Relaxed structures from a DFT study of Fe on Zn's site in ZnTe (F-43m)

They can include metastable forms and reference structures, such as a clean host or a free molecule. Learned potentials proposed many of the starting structures, and made any amorphous part.

A periodic cell (FeTe27Zn26, charge -2, net moment 2 μB), relaxed in DD-RSH-CAM:
54
Lattice="9.1221 0 -9.1221 0 9.1221 -9.1221 9.1221 9.1221 0" pbc="T T T"
Zn 12.156 12.16 -18.208
Zn 15.225 15.228 -18.211
Te 10.657 10.65 -16.706
Te 13.69 13.691 -16.721
Te 16.739 16.74 -16.736
Zn 12.153 9.137 -15.21
Zn 9.155 12.16 -15.208
Zn 15.192 12.153 -15.197
Zn 18.206 15.216 -15.229
Zn 15.223 18.217 -15.221
Te 10.644 7.592 -13.697
Te 7.603 10.643 -13.688
Te 13.685 10.632 -13.68
Te 10.643 13.69 -13.675
Te 16.728 13.685 -13.689
Te 13.686 16.74 -13.679
Zn 12.154 6.086 -12.159
Zn 9.126 9.115 -12.175
Zn 15.215 9.144 -12.152
Zn 6.089 12.165 -12.153
Zn 12.168 12.153 -12.172
Zn 18.207 12.153 -12.153
Zn 15.2 15.195 -12.166
Zn 9.152 15.227 -12.14
Zn 12.144 18.217 -12.142
Te 10.648 4.545 -10.643
Te 7.602 7.604 -10.64
Te 13.697 7.591 -10.645
Te 4.553 10.644 -10.639
Te 10.647 10.641 -10.644
Te 16.721 10.639 -10.646
Te 7.605 13.701 -10.636
Te 13.675 13.685 -10.637
Te 10.628 16.739 -10.627
Zn 15.213 12.153 -9.161
Zn 12.136 15.216 -9.159
Fe 9.131 0.035 -9.112
Zn 9.119 6.07 -9.125
Zn 6.068 9.116 -9.116
Zn 12.175 9.122 -9.13
Zn 9.118 12.159 -9.125
Te 7.601 4.545 -7.597
Te 4.545 7.593 -7.598
Te 10.644 7.602 -7.601
Te 7.599 10.642 -7.596
Te 13.695 10.642 -7.599
Te 10.638 13.695 -7.606
Zn 6.084 6.085 -6.09
Zn 12.166 6.087 -6.077
Zn 9.114 9.123 -6.071
Zn 12.155 12.164 -6.09
Te 4.565 4.557 -4.557
Te 10.646 10.642 -4.55
Te 7.599 7.591 -4.548

A periodic cell (FeTe27Zn26, charge +2), relaxed in DD-RSH-CAM:
54
Lattice="9.1221 0 -9.1221 0 9.1221 -9.1221 9.1221 9.1221 0" pbc="T T T"
Te 10.62 10.606 -16.776
Te 13.672 13.649 -16.727
Te 16.677 16.687 -16.686
Zn 9.112 6.088 -15.184
Zn 12.144 9.156 -15.221
Zn 15.208 12.169 -15.201
Te 10.646 7.592 -13.691
Te 7.604 10.627 -13.681
Te 13.68 10.628 -13.686
Te 10.628 13.64 -13.711
Te 16.737 13.642 -13.659
Te 13.681 16.699 -13.684
Zn 6.088 6.078 -12.156
Zn 12.169 6.099 -12.165
Zn 9.123 9.125 -12.159
Zn 12.159 12.169 -12.167
Zn 9.129 3.027 -12.134
Zn 15.219 9.157 -12.15
Te 4.578 10.636 -10.651
Te 10.686 16.688 -10.678
Te 10.649 4.548 -10.644
Te 7.602 7.583 -10.644
Te 13.688 7.59 -10.642
Te 10.639 10.629 -10.64
Te 16.738 10.612 -10.597
Te 7.614 13.693 -10.635
Te 13.69 13.652 -10.639
Zn 6.087 3.042 -9.115
Zn 3.054 6.089 -9.126
Zn 9.122 6.085 -9.123
Zn 15.191 6.087 -9.114
Zn 6.083 9.128 -9.122
Zn 12.162 9.128 -9.123
Zn 9.122 12.175 -9.122
Fe 9.114 18.131 -9.127
Te 7.596 4.548 -7.602
Te 4.559 7.589 -7.602
Te 10.641 7.583 -7.603
Te 7.604 10.628 -7.605
Te 13.666 10.636 -7.594
Te 10.63 13.693 -7.609
Zn 6.056 0.032 -6.06
Zn 9.118 3.023 -6.114
Zn 3.023 3.067 -6.086
Zn 6.079 6.099 -6.075
Zn 12.156 6.078 -6.089
Zn 9.121 9.125 -6.085
Te 4.561 4.543 -4.562
Te 7.599 7.593 -4.551
Te 10.639 10.626 -4.563
Zn 3.066 0.031 -3.06
Zn 9.137 6.087 -3.06
Zn 6.1 3.069 -3.035
Zn 3.033 3.038 -0.004

A periodic cell (FeTe27Zn26, charge +2, net moment 4 μB), relaxed in DD-RSH-CAM:
54
Lattice="9.1221 0 -9.1221 0 9.1221 -9.1221 9.1221 9.1221 0" pbc="T T T"
Te 10.656 10.627 -16.723
Te 13.675 13.65 -16.724
Te 16.671 16.672 -16.681
Zn 9.117 6.08 -15.182
Zn 12.165 9.136 -15.203
Zn 15.206 12.169 -15.201
Te 10.64 7.59 -13.685
Te 7.599 10.629 -13.681
Te 13.681 10.622 -13.685
Te 10.639 13.649 -13.698
Te 16.726 13.651 -13.671
Te 13.682 16.695 -13.684
Zn 9.128 3.04 -12.15
Zn 6.084 6.083 -12.159
Zn 12.163 6.097 -12.164
Zn 9.12 9.133 -12.162
Zn 15.199 9.137 -12.166
Zn 12.161 12.169 -12.166
Te 10.694 16.672 -10.684
Te 10.645 4.546 -10.643
Te 7.601 7.582 -10.643
Te 13.68 7.588 -10.641
Te 4.571 10.632 -10.649
Te 10.639 10.626 -10.641
Te 16.704 10.631 -10.649
Te 7.607 13.68 -10.641
Te 13.688 13.652 -10.643
Zn 6.081 3.047 -9.115
Zn 3.063 6.077 -9.121
Zn 9.122 6.087 -9.122
Zn 15.182 6.076 -9.121
Zn 6.083 9.133 -9.124
Zn 12.162 9.134 -9.12
Zn 9.123 12.178 -9.122
Fe 9.117 18.185 -9.126
Te 7.599 4.546 -7.602
Te 4.564 7.588 -7.603
Te 10.641 7.582 -7.603
Te 7.604 10.626 -7.604
Te 13.673 10.632 -7.596
Te 10.636 13.68 -7.604
Zn 6.061 0.021 -6.064
Zn 9.117 3.038 -6.096
Zn 3.031 3.064 -6.082
Zn 6.084 6.097 -6.078
Zn 12.16 6.083 -6.086
Zn 9.125 9.132 -6.082
Te 4.561 4.551 -4.561
Te 7.605 7.59 -4.559
Te 10.644 10.628 -4.563
Zn 3.062 0.021 -3.057
Zn 9.13 6.08 -3.061
Zn 6.092 3.065 -3.04
Zn 3.039 3.044 -0.006

A periodic cell (FeTe27Zn26, charge -4), relaxed in DD-RSH-CAM:
54
Lattice="9.1221 0 -9.1221 0 9.1221 -9.1221 9.1221 9.1221 0" pbc="T T T"
Zn 12.101 12.111 -18.177
Zn 15.258 15.258 -18.142
Te 16.835 16.825 -16.812
Te 10.584 10.614 -16.708
Te 13.667 13.673 -16.739
Zn 6.168 9.067 -15.235
Zn 9.153 12.163 -15.202
Zn 15.185 12.158 -15.192
Zn 12.181 15.204 -15.215
Zn 18.188 15.237 -15.245
Te 10.648 7.613 -13.709
Te 13.694 10.629 -13.707
Te 7.595 10.673 -13.668
Te 10.67 13.708 -13.701
Te 16.73 13.703 -13.696
Te 13.703 16.746 -13.695
Zn 12.17 6.126 -12.16
Zn 9.139 9.118 -12.179
Zn 12.185 12.146 -12.211
Zn 18.23 12.158 -12.166
Zn 9.184 15.232 -12.151
Zn 15.204 15.183 -12.166
Zn 15.238 9.158 -12.142
Zn 12.124 18.179 -12.129
Te 10.668 4.562 -10.652
Te 16.825 10.583 -10.658
Te 10.657 10.684 -10.65
Te 13.697 13.669 -10.651
Te 7.601 7.618 -10.631
Te 13.725 7.609 -10.627
Te 4.537 10.657 -10.649
Te 7.596 13.749 -10.634
Te 10.539 16.816 -10.596
Zn 12.085 15.213 -9.254
Zn 15.263 12.085 -9.231
Fe 9.155 0.132 -9.099
Zn 9.131 6.062 -9.122
Zn 6.06 9.124 -9.116
Zn 12.191 9.149 -9.144
Zn 9.119 12.186 -9.129
Te 7.593 4.535 -7.618
Te 4.523 7.582 -7.649
Te 10.659 7.623 -7.616
Te 13.736 10.646 -7.6
Te 7.6 10.661 -7.594
Te 10.655 13.723 -7.602
Zn 6.083 6.103 -6.128
Zn 3.021 9.132 -6.129
Zn 9.124 9.124 -6.061
Zn 12.179 12.175 -6.112
Te 4.575 4.586 -4.569
Te 7.601 7.591 -4.562
Te 10.677 10.657 -4.566
Zn 6.088 3.074 -3.013

A periodic cell (FeTe27Zn26, charge -4, net moment 2 μB), relaxed in DD-RSH-CAM:
54
Lattice="9.1221 0 -9.1221 0 9.1221 -9.1221 9.1221 9.1221 0" pbc="T T T"
Zn 12.152 12.167 -18.206
Zn 15.236 15.225 -18.2
Te 10.658 10.666 -16.699
Te 13.698 13.707 -16.724
Te 16.753 16.763 -16.729
Zn 6.125 9.124 -15.208
Zn 9.159 12.182 -15.2
Zn 18.225 15.222 -15.23
Te 10.665 7.613 -13.693
Te 13.7 10.628 -13.698
Te 7.618 10.679 -13.67
Te 10.666 13.718 -13.685
Te 16.737 13.705 -13.698
Te 13.697 16.755 -13.687
Zn 6.087 6.077 -12.165
Zn 9.135 9.113 -12.173
Zn 12.172 12.139 -12.205
Zn 18.23 12.168 -12.173
Zn 9.143 15.209 -12.161
Zn 12.155 18.235 -12.152
Zn 6.092 12.19 -12.141
Te 10.667 4.569 -10.65
Te 16.744 10.646 -10.676
Te 10.658 10.674 -10.652
Te 13.683 13.685 -10.654
Te 10.622 16.754 -10.656
Te 7.607 7.63 -10.635
Te 13.721 7.613 -10.643
Te 4.557 10.67 -10.639
Te 7.61 13.731 -10.627
Zn 12.179 9.13 -9.151
Zn 15.23 12.139 -9.188
Zn 12.119 15.196 -9.201
Fe 9.144 0.046 -9.12
Zn 9.124 6.069 -9.132
Zn 6.059 9.112 -9.121
Zn 9.108 12.155 -9.134
Te 7.605 4.552 -7.61
Te 4.534 7.587 -7.623
Te 10.654 7.635 -7.616
Te 7.593 10.657 -7.598
Te 13.715 10.653 -7.608
Te 10.642 13.706 -7.614
Zn 6.079 6.077 -6.117
Zn 12.167 6.093 -6.102
Zn 3.039 9.119 -6.108
Zn 9.112 9.119 -6.084
Zn 6.073 12.155 -6.083
Zn 12.166 12.164 -6.114
Te 4.573 4.569 -4.568
Te 7.6 7.6 -4.572
Te 10.658 10.656 -4.567
Zn 3.059 6.092 -3.041
Zn 6.108 9.127 -3.048

A periodic cell (FeTe27Zn26, charge +2, net moment 4 μB), relaxed in DD-RSH-CAM:
54
Lattice="9.1221 0 -9.1221 0 9.1221 -9.1221 9.1221 9.1221 0" pbc="T T T"
Te 10.631 10.624 -16.736
Te 13.68 13.672 -16.72
Te 16.715 16.714 -16.715
Te 10.644 7.601 -13.676
Te 7.607 10.634 -13.67
Te 13.683 10.647 -13.682
Te 10.647 13.673 -13.685
Te 16.721 13.673 -13.68
Te 13.683 16.712 -13.682
Zn 6.088 6.095 -12.155
Zn 12.156 12.172 -12.152
Zn 9.123 9.13 -12.148
Te 10.641 4.558 -10.64
Te 7.604 7.591 -10.639
Te 13.676 7.6 -10.644
Te 4.574 10.634 -10.637
Te 10.64 10.635 -10.639
Te 16.732 10.627 -10.632
Te 7.606 13.676 -10.638
Te 13.686 13.673 -10.643
Te 10.651 16.714 -10.649
Zn 6.063 3.064 -9.086
Zn 3.067 6.073 -9.088
Zn 9.122 6.094 -9.121
Zn 6.095 9.13 -9.12
Zn 12.15 9.129 -9.122
Zn 9.122 12.169 -9.121
Fe 9.119 18.214 -9.124
Te 7.604 4.558 -7.601
Te 4.568 7.601 -7.598
Te 10.64 7.59 -7.604
Te 7.604 10.635 -7.603
Te 13.67 10.633 -7.606
Te 10.637 13.676 -7.605
Zn 6.056 0.052 -6.053
Zn 3.039 3.056 -6.082
Zn 9.093 3.064 -6.062
Zn 0.031 6.073 -6.054
Zn 6.079 6.088 -6.075
Zn 12.158 6.096 -6.086
Zn 3.059 9.116 -6.062
Zn 9.121 9.129 -6.093
Zn 6.09 12.172 -6.088
Te 4.56 4.551 -4.561
Te 7.601 7.599 -4.566
Te 10.636 10.633 -4.573
Zn 3.068 0.052 -3.065
Zn 0.033 3.064 -3.058
Zn 9.096 6.072 -3.064
Zn 6.064 9.115 -3.058
Zn 6.084 3.057 -3.039
Zn 3.045 6.087 -3.044
Zn 3.059 3.063 -0.03
Zn 6.057 6.072 -0.028

A periodic cell (FeTe27Zn26, charge -4, net moment 2 μB), relaxed in DD-RSH-CAM:
54
Lattice="9.1221 0 -9.1221 0 9.1221 -9.1221 9.1221 9.1221 0" pbc="T T T"
Zn 12.156 12.16 -18.199
Zn 15.225 15.208 -18.215
Te 10.665 10.649 -16.697
Te 13.693 13.704 -16.719
Te 16.736 16.744 -16.737
Zn 12.166 9.132 -15.195
Zn 9.166 12.161 -15.203
Zn 15.194 12.154 -15.202
Zn 18.214 15.218 -15.229
Zn 15.228 18.226 -15.219
Te 10.66 7.601 -13.689
Te 13.693 10.646 -13.671
Te 7.611 10.658 -13.686
Te 10.65 13.705 -13.671
Te 16.734 13.703 -13.692
Te 13.681 16.75 -13.684
Zn 9.126 9.108 -12.176
Zn 18.195 12.142 -12.161
Zn 12.166 12.153 -12.169
Zn 15.199 15.197 -12.165
Zn 6.091 12.162 -12.15
Zn 9.149 15.207 -12.141
Zn 12.144 18.228 -12.141
Te 16.712 10.637 -10.656
Te 10.645 4.537 -10.643
Te 7.603 7.622 -10.635
Te 13.699 7.594 -10.646
Te 4.553 10.659 -10.63
Te 10.651 10.659 -10.646
Te 7.607 13.709 -10.634
Te 13.672 13.701 -10.626
Te 10.628 16.744 -10.632
Zn 15.211 12.141 -9.169
Fe 9.13 0.043 -9.113
Zn 9.111 6.05 -9.133
Zn 6.064 9.112 -9.115
Zn 12.167 9.106 -9.144
Zn 9.114 12.155 -9.129
Zn 12.136 15.222 -9.149
Te 7.604 4.538 -7.596
Te 4.552 7.603 -7.581
Te 10.639 7.617 -7.609
Te 13.696 10.639 -7.607
Te 7.596 10.662 -7.593
Te 10.643 13.702 -7.603
Zn 6.089 6.06 -6.088
Zn 12.154 6.081 -6.091
Zn 9.101 9.108 -6.081
Zn 12.149 12.141 -6.099
Te 4.563 4.548 -4.56
Te 10.639 10.642 -4.552
Te 7.601 7.597 -4.546
Zn 3.032 6.057 -3.035
Zn 6.084 9.116 -3.038
